First-principles data

massicot (lead(II) oxide) | HSE06 | computed smallest direct band-gap energy Eg,dir 3.26 eV; vs experiment: PbO (P4/nmm): smallest direct gap 2.84 eV (300 K, optical absorption)
Ba5CaMo4O18 (space group C2) | HSE06 | computed smallest direct band-gap energy Eg,dir 4.37 eV | computed Eg (with SOC) 4.34 eV | density 5.64 g/cm^3 | formation energy ΔEcp relative to the most competing phases 86 meV atom⁻¹
cubic HgIn2O4 (space group Fd-3m) | HSE06 | computed smallest direct band-gap energy Eg,dir 1.72 eV
monoclinic barium pentatitanate (space group P2_1/c) | HSE06 | computed smallest direct band-gap energy Eg,dir 4.38 eV | computed Eg (with SOC) 4.38 eV | density 4.58 g/cm^3 | formation energy ΔEcp relative to the most competing phases 5 meV atom⁻¹; vs experiment: density 4.58 g/cm³ (monoclinic, calculated from crystal data)
rhombohedral selenium hexafluoride (space group R-3) | HSE06 | computed smallest direct band-gap energy Eg,dir 6.60 eV | computed Eg (with SOC) 6.48 eV
CaAl2Ge2O8 (space group P-3) | HSE06 | computed smallest direct band-gap energy Eg,dir 5.79 eV | computed Eg (with SOC) 5.68 eV | density 3.41 g/cm^3 | formation energy ΔEcp relative to the most competing phases 13 meV atom⁻¹
perovskite yttrium manganite | HSE06 | computed smallest direct band-gap energy Eg,dir 2.89 eV; vs experiment: YMnO3 (hexagonal, P63cm): optical gap 1.28 eV (single crystal, 298 K, absorption edge)
trigonal Y2ScN3 (space group P-3m1) | r2SCANh | computed smallest direct band-gap energy Eg,dir 1.61 eV | computed Eg (with SOC) 1.00 eV | density 5.43 g/cm^3 | formation energy ΔEcp relative to the most competing phases 53 meV atom⁻¹